Calculated properties

Calculations on HfNi₂Si₂ (I4/mmm) (+1% biaxial strain in the (001) plane) with DFT (r2SCAN) yield a cell volume per atom of 13.5 Å³/atom. Calculations on HfCrC₂ (P4/mmm) with WC (remark: not the ground state) yield a net magnetization of 0.41 Bohr magnetons per atom. With EAM (force field), we obtain for TiAlCu₂ (P4mm) (remark: doubtful: it relaxed to a cell whose proportions differ from the given one's by over 8%) a Voigt–Reuss–Hill shear modulus of 25.43 GPa, a Young's modulus E in the Hill approximation of 69.45 GPa, a C11 of 115.8 GPa, a C12 of 66.56 GPa, a C13 of 82.83 GPa and a C33 of 86.26 GPa. With revTPSS, we obtain for TaNbN₂ (C2) (-3.6% uniaxial strain along [100], other dimensions held) a directionally averaged hole effective mass (harmonic mean) of 0.761 m₀, a total energy per atom referenced to zero strain of 34.24 meV atom⁻¹ and a σ_uniaxial (tensile > 0) of -28.82 GPa. Calculations on cubic SrTiO3 (Pm-3m) with CHGNet 0.3.0 (machine-learned potential) yield a cell volume per atom of 12.3 Å³/atom. In the lab, SrTiO3 (Pm-3m) shows a volume of 11.85 Å³/atom (diffraction). Calculations on an atomically thin sheet of HfTaSe₄ with DFT (r2SCAN) yield a density of states N(E) averaged over approximately EF ± 0.2 eV of 0.327 states/eV per atom. Calculations on TiMoS3 (P21/m) (-2.25% biaxial strain in the (001) plane) with MACE-MPA-0 (machine-learned potential) yield a total energy per atom referenced to zero strain of 10.01 meV atom⁻¹ and a direction-averaged in-plane stress σip (positive for tension) of -4.292 GPa. Calculations on Ni2Cu2N (P4/mmm) (+1.6% uniaxial strain along [110], other dimensions held) with DFT (PBEsol) yield a net magnetization of 0.07 Bohr magnetons per atom. Calculations on ZnLu₂O₄ (I4/mmm) with DFT (r2SCAN) (remark: doubtful: it includes the strain energy of another functional's geometry) yield a heat of formation of -2.86 eV per atom. With rSCAN, we obtain for HfGe2Si3N8 (C2) an average electron effective mass of 0.45 m₀. Calculations on BaSrHfTiO₆ (P4/nmm) (-2.25% biaxial strain in the (001) plane, other dimensions held) with CHGNet 0.3.0 (machine-learned potential) yield a total energy per atom referenced to zero strain of 17.88 meV atom⁻¹ and a direction-averaged in-plane stress σip (positive for tension) of -9.935 GPa. With PBE+D3(BJ), we obtain for Cd₂BiCl (R3m) a heat of formation of -0.22 eV per atom. With PET-OMat-S (machine-learned potential), we obtain for BaSrTi2O6 (I4mm) (+5.4% shear strain between [100] and [001]) (remark: doubtful: the cells may differ in a second way, such as a distortion that only some of them made, so their differences needn't come from the stated change) a total energy per atom referenced to zero strain of 8.389 meV atom⁻¹ and a σ_shear of 4.567 GPa. With SevenNet-l3i5 (machine-learned potential), we obtain for InAlN₂ (P3m1) (-0.5% uniaxial strain along [0001]) a cell volume per atom of 13.3 Å³/atom. Calculations on HgP₂Cr₂O₈ (Fddd) with PBE+U yield a net magnetization of 0.00 Bohr magnetons per atom. Calculations on V₃CrO₈ (Cmmm) (+1.5% biaxial strain in the (001) plane) with hybrid DFT (HSE06) yield a calculated bandgap of 0.00 eV.